Simulation summary

LiPt2Ti [P4/mmm, No. 123]; MACE-MPA-0 (machine-learned potential); mean atomic volume 14.6 Å3/atom
C3Si2 [Imm2, No. 44], at 3 GPa; rev-vdW-DF2; mean atomic volume 9.9 Å3/atom
Pt2S5SeTi [P3m1, No. 156], (0001) biaxial strain, ε = +1%; r2SCAN+D3(BJ); mean atomic volume 19.5 Å3/atom
AgInSe2 [P3m1, No. 156]; PET-OMAD-S (machine-learned potential); mean atomic volume 27.6 Å3/atom; vs experiment: AgInSe2 (I-42d): volume = 27.27 Å³/atom (diffraction)
NaScTe2 [P6_3/mmc, No. 194]; r2SCAN; mean atomic volume 29.4 Å3/atom
CdSiP2 [I-42d], +0.75% biaxial strain in the (001) plane; MACE-MPA-0 (machine-learned potential); mean atomic volume 22.0 Å3/atom
FNbO7SbTa [Amm2, No. 38]; PBEsol; mean atomic volume 12.0 Å3/atom
CaGa2Se2Te2 [Cccm, No. 66]; PBEsol; mean atomic volume 27.5 Å3/atom
Ge2NiRuSr [I-4m2, No. 119], (100) biaxial strain, ε = +1.6%; r2SCAN-L; mean atomic volume 19.1 Å3/atom
Ag2SiTe4Zn [I-4, No. 82]; PET-OMat-S+D3(BJ) (machine-learned potential); mean atomic volume 29.2 Å3/atom
AlBNa2O4 [I-4, No. 82]; r2SCAN; mean atomic volume 10.3 Å3/atom
TiHf2S5Se [Cm]; HSE06+D3; mean atomic volume 22.1 Å3/atom
As3Rh4SbZr4 [P-43m, No. 215], under uniaxial strain of -1.5% in the [001] direction; PBEsol; mean atomic volume 18.8 Å3/atom
CoFeNi2 [I4/mmm, No. 139], (001) biaxial strain, ε = -2.4%; PBEsol; mean atomic volume 10.3 Å3/atom
HgLa2Rh3 [R-3m, No. 166]; r2SCAN; mean atomic volume 20.1 Å3/atom
In3Mg2Sc [Cmmm, No. 65]; r2SCAN; mean atomic volume 22.1 Å3/atom